Within LDA, IrNi3Sn4 (R3m, rhombohedral) is found to have a density of states within about 0.2 eV of the Fermi energy of 0.410 states/eV per atom.
Within PBE, beta-FeB (Pnma) (-2% biaxial strain in the (001) plane) is found to have a density of states within about 0.2 eV of the Fermi energy of 0.802 states/eV per atom, a degree of spin polarisation around EF of -73.27 %, a largest single-site spin moment (m_max) of 1.199 μB and a mean in-plane normal stress in the tension-positive convention of -10.43 GPa. Measurements on unstrained FeB (Pnma) find an ordered moment of 1.1 μB (for Fe, 4 K, magnetisation).
Within PBE, ordered RuGe0.5Si0.5 (P21/m, monoclinic) is found to have a density of states within about 0.2 eV of the Fermi energy of 0.693 states/eV per atom.
Li2TiTa (Pmm2) was studied in RPBE, where its density of states within about 0.2 eV of the Fermi energy equals 0.679 states/eV per atom and its mean Fermi speed equals 4.118 10⁵ m/s.
β-NiAl was studied in PBE, where its density of states within about 0.2 eV of the Fermi energy equals 0.427 states/eV per atom.
CuInO2 (P3m1) (at 4 GPa) was studied in PBE, where its density of states within about 0.2 eV of the Fermi energy equals 0.434 states/eV per atom and its mean Fermi speed equals 1.902 10⁵ m/s.
Within PBE, a sheet of ZrTiSe3Te (remark: doubtful) is found to have a density of states within about 0.2 eV of the Fermi energy of 0.248 states/eV per atom.
Within r2SCAN, ZrTiSi2 (Pmn21) (-2% biaxial strain in the (010) plane) is found to have a density of states within about 0.2 eV of the Fermi energy of 0.287 states/eV per atom.
Ru5Pt3 (P-6m2, hexagonal) (biaxially strained by +0.8% in the (0001) plane) was studied in optB88-vdW, where its density of states within about 0.2 eV of the Fermi energy equals 1.148 states/eV per atom.
Pb4Sb2O (I4/mmm) was studied in r2SCAN+rVV10 (remark: doubtful), where its density of states within about 0.2 eV of the Fermi energy equals 0.087 states/eV per atom.
Within LDA, HCoSe2 (Cmcm, orthorhombic) is found to have a density of states within about 0.2 eV of the Fermi energy of 0.480 states/eV per atom.
Zr4Al2CN (P-3m1) was studied in PBEsol, where its density of states within about 0.2 eV of the Fermi energy equals 0.365 states/eV per atom.